Computed values

Calculations on Mg2SiO4 (Fd-3m) (at 7.5 GPa) with revTPSS yield a mean electron mass of 0.38 m_e. Calculations on cuprite (dicopper oxide) (-1.5% biaxial strain in (001), no Poisson relaxation) with rev-vdW-DF2 yield a mean electron mass of 0.95 m_e. Measurements on unstrained Cu2O (Pn-3m) find an electron mass of 0.96 m_e. With GLLB-SC, we obtain for zinc blende gallium(III) arsenide (F-43m, cubic) (uniaxially strained by -1.5% along [001]) a mean electron mass of 0.04 m_e. When unstrained GaAs (zinc blende, F-43m) is measured, the electron mass is 0.067 m_e (literature value). Calculations on ScIn2AlN4 (scandium indium aluminum nitride) (Cmmm, orthorhombic) with PBEsol yield a mean electron mass of 0.16 m_e. Calculations on antifluorite sodium selenide (Fm-3m, cubic) with PBE+D3(BJ) yield a mean electron mass of 0.23 m_e. With PBE, we obtain for cubic gallium(III) phosphide (at 1.5 GPa) a mean electron mass of 0.32 m_e. Experiment gives GaP (F-43m) an electron mass of 0.25 m_e (n-type, cyclotron mass, B along [100], pulsed-field cyclotron resonance). With PBE+D3(BJ), we obtain for barium carbonate (BaCO3) (R3m, rhombohedral) (uniaxially strained by +1.5% along [0001]) a mean electron mass of 0.91 m_e. With PBEsol, we obtain for Pb2CdS3 (lead cadmium sulfide) (P-3m1, trigonal) (remark: doubtful) a mean electron mass of 0.26 m_e. With PBEsol+D3(BJ), we obtain for Al1 B2 N3 (I-4m2, tetragonal) (-1% (100) biaxial strain) a mean electron mass of 0.42 m_e. With mBJ, we obtain for YScGaN3 (yttrium scandium gallium nitride) (P3m1, trigonal) a mean electron mass of 0.46 m_e. Calculations on rock salt magnesia (-2.4% (111) biaxial strain) with PBE yield a mean electron mass of 0.34 m_e. Calculations on sphalerite (zinc(II) sulfide) (at 4.5 GPa) with AM05 yield a mean electron mass of 0.18 m_e. In experiments on ZnS (zincblende, F-43m) at ambient pressure, the electron mass is 0.34 m_e (average mass at zone centre). Calculations on tetragonal platinum monosulfide (uniaxially strained by -1.5% along [001]) with PBE yield a mean electron mass of 1.03 m_e. With vdW-DF-cx, we obtain for HfPtSi (hafnium platinum silicide) (F-43m, cubic) a mean electron mass of 1.03 m_e. With PBEsol, we obtain for 2H-LiNbS2 (P6_3/mmc, hexagonal) (at 3 GPa) a mean electron mass of 0.50 m_e. Calculations on NaNGeO (R3m) with PBE yield a mean electron mass of 0.35 m_e.